When monoclinic Ag₂GeMg₂Si₃Sr₂ (space group #5) is calculated with rev-vdW-DF2, the calculated VBM–CBM gap is 0.0 eV.
Experiment gives Al0.75Ga0.25N (alloy, wurtzite, P63mc) a band gap of 5.25 eV (film, 300 K, deep-UV photoluminescence). When GaAl3N4 (space group Amm2) (+2% uniaxial strain along [100]) is calculated with HSE06, the calculated VBM–CBM gap is 4.5 eV.
As measured, unstrained Ga2O3 (C2/m) has a band gap of 4.98 eV. We ran HSE06 on beta-gallium oxide ((001)-plane biaxial strain: +2%, cell clamped out of plane) and found that its calculated VBM–CBM gap is 3.8 eV.
When Sr2CaInO (space group P4/mmm) is calculated with HSE06, the calculated VBM–CBM gap is 0.0 eV.
Experimentally, Al0.2Ga0.8N (alloy, P63mc) has an optical gap of 3.88 eV (film, 298 K, n-type, on sapphire, transmission cut-off near 320 nm, optical transmission). When Ga4AlN5 (space group I-4m2) (at 8 GPa) is calculated with PBEsol+D3(BJ), the calculated VBM–CBM gap is 2.4 eV.
We ran HSE03 on tetragonal Au₄V (space group #139) ((001) plane strained biaxially by +3%) and found that its calculated VBM–CBM gap is 0.0 eV.
Experimentally, Ba2CaWO6 (I4/m) has a band gap of 3.6 eV (powder, diffuse reflectance). We ran HSE06@PBE on tetragonal barium calcium tungstate (Ba₂CaWO₆) (space group #87) and found that its calculated VBM–CBM gap is 4.7 eV.
We ran rev-vdW-DF2 on orthorhombic NbO₅V (space group #31) ((001) plane strained biaxially by +0.8%) and found that its calculated VBM–CBM gap is 1.8 eV.